First-principles data

Compound & Symmetry & System & Functional & Remark & Result & expt. \\
\hline
HfTe2 & P-3m1 & sheet, 3 layers & LDA & - & electron work function 4.96 eV & - \\
WTa$_{2}$Al$_{9}$ & Fmmm, #69 & - & r2SCAN & - & DOS within ~0.4 eV of E$_{F}$ 0.248 states/eV per atom & - \\
ScAlInGaO$_{6}$ & R3, #146 & - & r2SCAN0 & doubtful: it includes the strain energy of another functional's geometry & alloy formation enthalpy from the R3 parent compounds Sc$_{2}$InGaO$_{6}$ and Al$_{2}$InGaO$_{6}$ 0.404 meV/atom & - \\
Mn$_{2}$V$_{2}$O$_{7}$ & C2/m, #12 & - & PBEsol & doubtful: this method may have relaxed the cell to another structure than the given one & lattice constant a 6.243 Å; length of lattice vector b 8.628 Å; c 5.008 Å; theoretical density 4.066 g/cm^3; average nearest-neighbor distance 1.795 Å; angle between the a and c axes of the conventional cell 101.4 degrees & a = 6.71, b = 8.726, c = 4.97 Å (on the paper's own axes), density 3.79 g/cm³ (thortveitite type, pycnometry) \\
Ti$_{2}$Ru$_{2}$IrRhAl$_{2}$ & I4mm, #107 & $\mathrm{Ni_{Ir}}$ defect, 1 in 4 & BLYP & - & DOS within ~0.4 eV of E$_{F}$ 0.359 states/eV per atom & - \\
L10 NiMn & P4/mmm, #123 & - & PBE & - & average volume per atom 12.4 Å³/atom & volume 11.89 Å³/atom (diffraction) \\
Ru$_{5}$Rh$_{2}$ & C2/m, #12 & $\mathrm{Ir_{Rh}}$ defect, 1 in 10 & PET-MAD-S 1.6 (machine-learned potential) & - & ΔE$_{sub}$ -0.15 eV & - \\
TiCoNiAl & P4mm, #99 & (110) surface plane, 8.3 Å film & r2SCAN & doubtful: it includes the strain energy of another functional's geometry & surface energy γ 1.70 J m⁻² & - \\